DFT results

compound, symmetry, system, functional, remark, result, observed
Ba₂TiSnO₆, #225, -, DFT-PBE, -, calculated band gap 3.02 eV, -
SnGeC3, R3m, -, DFT-PBEsol, -, density of states within about 0.2 eV of the Fermi level 0.136 states/eV per atom, -
VSnS₄, #65, -, DFT (r2SCAN), -, volume 20.7 Å³ per atom, -
Zr₂AgIn, #99, -, DFT-PBE, doubtful: it includes the strain energy of another functional's geometry, formation energy 0.00 eV per atom, -
Mn2ZnS3, C2/m, Immm order, optB88-vdW, not the ground state, magnetic moment 1.41 μB per atom, -
ZrGeO4, I-4m2, -, DFT-PBEsol, -, shear modulus (Hill average) 54.61 GPa; Young's modulus (Hill average) 148.8 GPa; elastic constant C11 307.4 GPa; elastic constant C12 100.1 GPa; elastic constant C13 136.7 GPa, -
Au₃In₂Bi, #12, -, DFT-PBEsol, -, mean distance from the Bi site to its 8 nearest neighbours 2.980 Å, -
Ga₆PAs₅, #156, -, DFT-PBEsol, -, electron effective mass 0.04 electron masses, -
MoSe₂ (molybdenum diselenide), -, 2D slab, DFT-PBEsol, -, ionization energy 5.36 eV, -
CuAlTi₂O₆, #146, -3% [11̄00] uniaxial strain, MACE-MPA-0+D3(BJ) (machine-learned potential), -, lowest optical phonon at the zone centre (negative if imaginary) 83.00 cm⁻¹, -
h-BN, P63/mmc, "+3% uniaxial strain along [1-100], other dimensions held", hybrid DFT (HSE06), -, calculated smallest direct gap 4.666 eV, "BN (hexagonal (h-BN), P63/mmc): smallest direct gap = 6.4 eV (film, 300 K, photocurrent spectroscopy)"
Al3PAs2, Cmc21, -, DFT (r2SCAN), -, volume 22.1 Å³ per atom, -
TiO₂ (titanium dioxide), #227, -2.4% [001] uniaxial strain, GW (G0W0 from PBE), -, calculated band gap 5.33 eV, "unstrained TiO2 (anatase, I41/amd): band gap = 3.3 eV (298 K, stated as direct)"
NaVSe₂, #166, at the lattice parameters of NaInSe₂, DFT-PBEsol, -, magnetic moment 0.50 μB per atom, -
TiTaGe2, Amm2, -, r²SCAN+rVV10, doubtful: it includes the strain energy of another functional's geometry, formation energy -0.30 eV per atom, -
PdCoO₂ delafossite, -, "[112̄0] axis strained by -1.5%, remaining dimensions unchanged", PW91, doubtful, density of states within about 0.2 eV of the Fermi level 0.177 states/eV per atom, -
Zr₂CP, #123, -, MACE-MPA-0 (machine-learned potential), -, lowest optical phonon at the zone centre (negative if imaginary) -78.74 cm⁻¹, -
NbN (niobium nitride), #225, -, r²SCAN+rVV10, -, volume 11.0 Å³ per atom, volume = 10.50 Å³/atom (diffraction)
beta-silicon nitride, -, -, PET-MAD-S 1.6 (machine-learned potential), -, bulk modulus 237 GPa, "bulk modulus = 225 GPa (β, ceramic, sintered with 2 wt% Al2O3 and 6 wt% Y2O3, over 99.5% dense)"
2H-CuAlO2, P63/mmc, -2% biaxial strain in the (0001) plane, DFT-PBEsol, -, calculated smallest direct gap 2.385 eV, -
InAlN₂, #160, pressure: 6 GPa, DFT-PBEsol, doubtful, static dielectric constant 10.6, -
Mo₃Fe₃Al₂C₂, #115, pressure: 8 GPa, MACE-MPA-0 (machine-learned potential), -, volume 12.0 Å³ per atom, -
zinc-blende aluminum arsenide, -, under +2.25% shear between [110] and [001], DFT-PBEsol, without LO-TO splitting, highest zone-center phonon 356 cm⁻¹, "unstrained AlAs (zinc blende, F-43m): highest zone-centre phonon = 363 cm⁻¹ (Raman)"
CdHgSn2S4, P3m1, -, optB88-vdW, -, density of states within about 0.2 eV of the Fermi level 0.181 states/eV per atom, -